First-principles data

At the revPBE level, the (100) face of AgCuIn₄ (I422, No. 97) (film thickness 13.5 Å) shows a theoretical band gap of 0.0 eV. According to LDA+U, V₂O₂ClBr (Pmm2, No. 25) has a theoretical band gap of 1.5 eV. According to revTPSS, the (001) face of cubic SrSi₂ (film thickness 8.1 Å) has a theoretical band gap of 0.0 eV. As measured, bulk SrSi2 (SrSi2 type, P4332) has a band gap of 0.04 eV (thermal gap from carrier density at 180-300 K, Hall carrier density). According to HSE06@PBE, In₃AlGa₂N₆ (P31m, No. 157) has a theoretical band gap of 1.5 eV. According to DFT-PBE, a sheet of tolbachite (CuCl2) (C2/m) (3 layers) (remark: doubtful: the gap is so narrow that the bands may be crossed or inverted) has a theoretical band gap of 0.1 eV. According to DFT (LDA), the (0001) surface of beta-Sn3N4 (P63/m) (6.9 Å film) (remark: doubtful: the cells may differ in a second way, such as a distortion that only some of them made, so their differences needn't come from the stated change) has a theoretical band gap of 0.2 eV. As measured, bulk Sn3N4 (Fd-3m) has a band gap of 1.6 eV (powder, soft X-ray absorption and emission spectroscopy). According to DFT-r2SCAN, the (001) face of MgAg₂ (Immm, No. 71) (film thickness 13.3 Å) has a theoretical band gap of 0.0 eV. At the DFT (LDA) level, a (001)-cut slab of CuNi₃Sn₂ (film thickness ca. 13 Å, Miller indices {001} referred to the underlying tetragonal lattice) shows a theoretical band gap of 0.0 eV. At the DFT-r2SCAN level, TaNbC (P3m1, No. 156) shows a theoretical band gap of 0.0 eV. At the DFT (LDA) level, the (100) surface of In2GaSb2As (Imm2) (8.8 Å film) shows a theoretical band gap of 0.8 eV. At the DFT-PBEsol level, Tl₃Al₃P₃Sb₂As (P31m, No. 157) shows a theoretical band gap of 0.0 eV. At the PBE+D4 level, gamma-InSe (R3m) shows a theoretical band gap of 0.3 eV. When InSe (R3m) is measured, the band gap is 1.25 eV (γ, single crystal, 298 K, PL peak energy, exfoliated multilayer flake about 20 nm thick, photoluminescence). At the DFT-HSE06 level, VNbO5 (P2/m) shows a theoretical band gap of 2.2 eV. According to revPBE+D3(BJ), the (001) surface of rock-salt LiBr (Fm-3m) (13.5 Å film) has a theoretical band gap of 5.3 eV. When bulk LiBr (rock salt, Fm-3m) is measured, the band gap is 7.6 eV (mostly low-temperature values). At the HSE03 level, the (11-20) face of LaAuO₂ (R-3m, No. 166) (film thickness 3.9 Å) shows a theoretical band gap of 4.0 eV. According to DFT-PBE, the (001) face of GeSiO₄ (P-42₁m, No. 113) (film thickness 11.1 Å) has a theoretical band gap of 1.0 eV. According to PBE+D3(BJ), BiSb₃STe₅ (Cm, No. 8) (remark: doubtful: the gap is so narrow that the bands may be crossed or inverted) has a theoretical band gap of 0.1 eV. At the DFT-PBEsol level, the (110) surface of Ni2ZnGa (P4/mmm) (8.1 Å film) shows a theoretical band gap of 0.0 eV. According to HSE06@PBE, a nanosheet of MoTe₄Br (P-1, No. 2) (thickness of 2 layers) has a theoretical band gap of 1.4 eV. At the DFT-PBE level, the (100) face of Ga₄AlAs₅ (Imm2, No. 44) (film thickness 4.0 Å) shows a theoretical band gap of 1.6 eV. When Al0.2Ga0.8As (alloy, F-43m) is measured, the band gap is 1.76 eV (film, low temperature, -400 mV bias, photocurrent onset). At the DFT-PBE level, Ga2InP2As (Imm2) shows a theoretical band gap of 0.8 eV. According to PBE+D3(BJ), NaAgF₂ (P4/mmm, No. 123) has a theoretical band gap of 0.4 eV. According to HSE06@PBE, Cs4BiNbBr12 (R-3m) has a theoretical band gap of 1.6 eV. At the r²SCAN+SOC level, the (110) face of rock-salt PbSe (film thickness 8.6 Å) shows a theoretical band gap of 1.0 eV. In the lab, bulk PbSe (Fm-3m) shows a band gap of 0.27 eV (powder, diffuse reflectance). At the PBE+D3(BJ) level, a sheet of WMo3S8 (Cm) (2 layers) shows a theoretical band gap of 1.2 eV. At the r²SCAN+rVV10 level, a sheet of rucklidgeite (PbBi2Te4) (R-3m) (2 layers) shows a theoretical band gap of 0.8 eV. Measurements on PbBi2Te4 (R-3m) find a band gap of 0.23 eV (an indirect gap, at 17 K, by angle-resolved photoemission, on a single crystal). According to DFT (LDA), WMoN₂ (P6₃/mmc, No. 194) has a theoretical band gap of 0.0 eV. At the DFT (LDA) level, the (11-20) face of InGaAlAs₃ (P3m1, No. 156) (film thickness 8.2 Å) shows a theoretical band gap of 1.0 eV. According to DFT-PBE, the (010) face of SnGe₄Se₂Te₃ (Cm, No. 8) (film thickness 8.2 Å) has a theoretical band gap of 0.6 eV. At the DFT-r2SCAN level, SrIn₂Ag (P4/mmm, No. 123) shows a theoretical band gap of 0.0 eV. According to HSE06@PBE, Y₂GaAlN₄ (Cm, No. 8) has a theoretical band gap of 2.4 eV. According to PBEsol+D3(BJ), a sheet of BaSnF4 (P4/nmm) (1 layer) has a theoretical band gap of 4.4 eV.